First-principles data

According to RS-DDH, In3AlSb4 (P3m1) has a theoretical widest band gap in the vicinity of the Fermi level of 0.447 eV and a theoretical HOMO-LUMO energy gap ΔEHL of 0.447 eV.
According to AM05, neutral bismuth on the tungsten site (Bi_{W}) in Bi₂WO₆ (P4₂/mnm, tetragonal) (calculated in a cell of 36 atoms) has a theoretical widest band gap in the vicinity of the Fermi level of 0.697 eV and a theoretical HOMO-LUMO energy gap ΔEHL of 0.000 eV.
At the B3LYP level, chlorine substituting for oxygen (Cl_{O}) (site 4 of 4) in SrTiP₂O₈ (C2/c, monoclinic) (doped with 6.25% chlorine) (remark: doubtful) shows a theoretical widest band gap in the vicinity of the Fermi level of 2.002 eV and a theoretical HOMO-LUMO energy gap ΔEHL of 2.002 eV. Experimentally, undoped SrTiP2O8 (phase not stated) has an optical gap of 3.6 eV (UV absorption edge, UV-Vis absorption).
At the PBEsol+U level, tetragonal LaVO4 (I41/amd) shows a theoretical widest band gap in the vicinity of the Fermi level of 3.238 eV and a theoretical HOMO-LUMO energy gap ΔEHL of 3.238 eV. As measured, LaVO4 (P21/c) has an optical gap of 3.4 eV (roughly, from a Tauc plot that assumes an indirect gap, at room temperature, by diffuse reflectance, on a polycrystal).
According to HSE06+D3(BJ), WMoAs2Br2 (P3m1) has a theoretical widest band gap in the vicinity of the Fermi level of 0.987 eV and a theoretical HOMO-LUMO energy gap ΔEHL of 0.987 eV.
According to DFT-HSE06, Ni substituting for Zn in chalcopyrite ZnSnP2 (I-42d) (1 in 8) (remark: doubtful: a hybrid seldom loses a moment, so this one has probably kept a false state from its start) has a theoretical widest band gap in the vicinity of the Fermi level of 1.034 eV, a theoretical HOMO-LUMO energy gap ΔEHL of 0.000 eV, a net magnetic moment of the simulation cell (spin only) of 0.000 Bohr magnetons and a maximum local spin moment of 0.001 Bohr magnetons. When undoped ZnSnP2 (I-42d) is measured, the band gap is 1.45 eV (298 K).
At the MVS level, K2PbZrSe4 (P2/m) shows a theoretical widest band gap in the vicinity of the Fermi level of 0.538 eV and a theoretical HOMO-LUMO energy gap ΔEHL of 0.538 eV.
According to DFT-HSE06, lead substituting for niobium (Pb_{Nb}) in BaNb₂O₆ (Pbam, orthorhombic) (doped with 12.5% lead) (remark: doubtful: a missing or small moment may come from starting with too little spin, or none) has a theoretical widest band gap in the vicinity of the Fermi level of 3.958 eV and a theoretical HOMO-LUMO energy gap ΔEHL of 0.000 eV. In experiments on undoped BaNb2O6 (C2221), the band gap is 3.84 eV (powder, diffuse reflectance).
At the DFT-r2SCAN level, sulfur substituting for oxygen (S_{O}) (next to 1 Si) in sillimanite (Al₂SiO₅) (Pnma, orthorhombic) (site fraction 1/20) shows a theoretical widest band gap in the vicinity of the Fermi level of 4.943 eV and a theoretical HOMO-LUMO energy gap ΔEHL of 4.943 eV. Experimentally, undoped Al2SiO5 (Pnma) has a band gap of 9.1 eV (single crystal, XPS valence edge plus core-level electron energy loss onset).
At the GW (G₀W₀@PBEsol) level, a neutral Te vacancy in LaCuOTe (P4/nmm) (32-atom cell) shows a theoretical widest band gap in the vicinity of the Fermi level of 1.868 eV and a theoretical HOMO-LUMO energy gap ΔEHL of 1.868 eV. As measured, undoped LaCuOTe (P4/nmm) has a band gap of 2.4 eV (indirect).
According to DFT-HSE06, bismuth substituting for sulfur (Bi_{S}) (site 2 of 4) in SrB₂S₄ (Cc, monoclinic) (site fraction 1/24) has a theoretical widest band gap in the vicinity of the Fermi level of 1.640 eV, a theoretical HOMO-LUMO energy gap ΔEHL of 1.640 eV and a net magnetic moment of the simulation cell (spin only) of 1 Bohr magnetons.
According to r²SCAN+SOC, InGaB2P4 (Amm2) has a theoretical widest band gap in the vicinity of the Fermi level of 0.341 eV and a theoretical HOMO-LUMO energy gap ΔEHL of 0.341 eV.